Simulation summary

* SrLaAuIn intermetallic in F4̄3m: r2SCAN meta-GGA theoretical band gap with spin-orbit coupling 0.00 eV
* ordered Rb₀.₅Li₀.₅CuCl₂ in I222: HSE06 hybrid DFT theoretical least direct gap 4.67 eV, theoretical band gap with spin-orbit coupling 3.72 eV
* Y₂RhPd intermetallic in P4/mmm: r2SCAN meta-GGA electrons per atom (filled shells, Y 4d) 2.0, band centre from the Fermi level (filled shells, Y 4d) -2.52 eV, electrons per atom (filled shells, Rh 4d) 8.4, band centre from the Fermi level (filled shells, Rh 4d) -2.36 eV, electrons per atom (filled shells, Pd 4d) 9.3, band centre from the Fermi level (filled shells, Pd 4d) -3.58 eV
* LaVSn in P4/nmm: r2SCAN meta-GGA energy of formation -0.49 eV per atom
* thallium indium sulfide (TlInS) in P2₁/m: r2SCAN+rVV10 states at the Fermi level 0.012 per eV per atom
* PbGa2S4 in Fddd: r2SCAN meta-GGA theoretical least direct gap with spin-orbit coupling 2.34 eV [expt.: smallest direct gap 2.91 eV (300 K, optical absorption)]
* cesium bismuth protactinium telluride (Cs₂Bi₂PaTe₆) in C2/m: r2SCAN+rVV10 energy above hull 19 meV/atom, cohesive energy 3.42 eV/atom, density 5.86 g/cm³, formation energy with spin-orbit coupling -0.779 eV/atom
* Pd₅Pt₅Al₂ intermetallic in C2/m: r2SCAN meta-GGA unscreened plasma energy of free electrons 4.46 eV, least unscreened plasma energy over polarisations 2.98 eV, plasmonic quality −ε1/ε2 at 633 nm 0.65, sunlight absorbed by an opaque piece 30 %, daylight through a 10 nm film 23 %, width of hyperbolic range 0.00 eV
* Mn₃Sb₄(N₂H₄)₂(OH)₂S₈ in P1̄: r2SCAN+rVV10 electrons per atom (filled shells, S 3p) 4.7, band centre from the valence band top (filled shells, S 3p) -2.91 eV
* silver chromium selenide (AgCr₂Se₄) in Fd3̄m: r2SCAN meta-GGA bulk modulus 72 GPa
* C₁₂H₂₄Ca₂N₆NiO₂₄ in P1̄: r2SCAN+U+rVV10 mean Bader basin volume (Ca) 11.5 Å³, mean Bader basin volume (Ni) 8.9 Å³, mean Bader basin volume (C) 7.1 Å³, mean Bader basin volume (O) 16.5 Å³, mean Bader basin volume (N) 10.7 Å³, mean Bader basin volume (H) 2.5 Å³
* lanthanum thorium arsenide (LaTh₃As₄) in Cmmm: r2SCAN+rVV10 energy of formation -1.67 eV per atom
* MnCoGa2 in P4/mmm: r2SCAN meta-GGA interband ε2 (0.5 eV) 15, interband ε2 (0.75 eV) 20, interband ε2 (1 eV) 33, interband ε2 (1.25 eV) 36, interband ε2 (1.5 eV) 35, interband ε2 (2 eV) 24
* Nb₃MnIr₄ intermetallic in Pmma: r2SCAN meta-GGA mean Bader basin volume (Nb) 12.4 Å³, mean Bader basin volume (Mn) 10.4 Å³, mean Bader basin volume (Ir) 18.9 Å³
* digallium pentatelluride in C2/m: r2SCAN with spin–orbit coupling valence spin splitting 0.00 meV, valence spin splitting coefficient α 0.00 eV Å, conduction spin splitting 0.00 meV, conduction spin splitting coefficient α 0.00 eV Å
* mercury beryllium telluride (HgBeTe₂) in P4̄m2: r2SCAN+rVV10 gap slope with pressure -51.9 meV/GPa, theoretical gap slope with log volume 2.67 eV, theoretical least direct gap slope with log volume -3.20 eV, hydrostatic bulk modulus 51.4 GPa